ReMn5Pt2 (Amm2) (-1.6% uniaxial strain along [001]) was studied in SCAN, where its calculated electronic band gap equals 0.00 eV.
Within GW (G0W0 from PBE), AlBN2 (P-6m2) is found to have a calculated electronic band gap of 3.95 eV.
Al (aluminum) (Im-3m) was studied in EAM (force field), where its V/N equals 16.9 Å^3/atom. In the lab, Al (Fm-3m) shows a volume of 16.41 Å³/atom (diffraction).
SnZnGe2N4 (Cm) was studied in PBE0@PBE, where its calculated electronic band gap equals 1.49 eV.
LiAg (R-3m) (on the lattice of LiCu) was studied in PBE, where its density of states N(E) averaged over approximately EF ± 0.2 eV equals 0.300 states/eV per atom and its Fermi velocity averaged over the Fermi surface equals 10.44 10⁵ m/s.
KBiZr2O6 (C2/m) was studied in LDA, where its harmonic mean of the directional hole effective masses equals 0.698 m₀.
Within PBEsol, CaPbSn2O6 (P4mm) (remark: doubtful) is found to have a harmonic mean of the directional hole effective masses of 1.496 m₀.
Within PBEsol, rorisite (CaFCl) (P4/nmm) (at 10 GPa) (remark: without LO-TO splitting) is found to have a highest-frequency Γ mode without LO–TO splitting of 393 cm-1.
CuAgCl2 (P-4m2) was studied in PBEsol, where its stiffness matrix element C33 equals 67.10 GPa and its stiffness matrix element C44 equals 4.52 GPa.
Zr2V3Au3 (P63/mcm) was studied in PBE, where its maximum spin magnetic moment on a single atom equals 0.000 Bohr magnetons.
Within CHGNet 0.3.0 (machine-learned potential), PdCd (P-6m2) is found to have an isotropic shear modulus μ (Hill approximation) of 15.21 GPa, a VRH Young's modulus of 43.56 GPa, a stiffness matrix element C11 of 111.8 GPa, a stiffness matrix element C12 of 92.56 GPa, a stiffness matrix element C13 of 97.64 GPa and a stiffness matrix element C33 of 192.6 GPa.
Within PBE, ZrTiCoSi2 (I-4m2) is found to have a V/N of 15.4 Å^3/atom.
antiperovskite Cr3PtN (no spin) was studied in PBE, where its density of states N(E) averaged over approximately EF ± 0.4 eV equals 1.315 states/eV per atom and its ΔE vs. ferromagnetic start equals 3.08 meV per Cr atom.
Within PBEsol, NbMnCoTl (F-43m) (remark: not the ground state) is found to have a formation energy per atom of 0.29 eV atom⁻¹.
Within optB88-vdW, a nanosheet of ordered Mo0.5W0.5Te2 is found to have an IP of 4.28 eV.
TiMn3O6 (R3) was studied in PET-OMat-S (machine-learned potential), where its V/N equals 11.0 Å^3/atom.
Within r²SCAN+rVV10, BaPb2Sn3O9 (P4/mmm) (+4.5% uniaxial strain along [110]) is found to have a calculated electronic band gap of 1.68 eV.
ordered Hg0.5Zn0.5S (Cm) (+1.5% biaxial strain in the (010) plane) was studied in PBE0@PBE, where its calculated minimum direct energy gap equals 1.984 eV.
GaAlP2 (P3m1) (-1% uniaxial strain along [11-20]) was studied in PBEsol, where its static dielectric constant κ equals 11.5.
PdSn4 (Ccce) (-0.5% uniaxial strain along [001]) was studied in SevenNet-l3i5 (machine-learned potential), where its V/N equals 24.8 Å^3/atom. As measured, unstrained PdSn4 (Ccce) has a volume of 23.55 Å³/atom (diffraction).
1T-platinum disulfide (on the lattice of PtSe2) was studied in rev-vdW-DF2, where its minimum optical phonon frequency ω_min at the Γ point (imaginary modes negative) equals 245.7 cm-1.
ordered Hg0.5Zn0.5Se (P3m1) (+1.2% uniaxial strain along [1-100]) was studied in PW91, where its energy difference ΔE with respect to the unstrained lattice equals 0.395 meV atom⁻¹ and its uniaxial stress (tension positive) equals 0.445 GPa.
Within PBEsol, ZrGe2SiO8 (Cmmm) (+1.6% biaxial strain in the (001) plane) is found to have a calculated minimum direct energy gap of 2.077 eV.
Within r²SCAN, ordered PbHf0.5Ti0.5O3 (R3m) is found to have a harmonic mean of the directional hole effective masses of 0.607 m₀.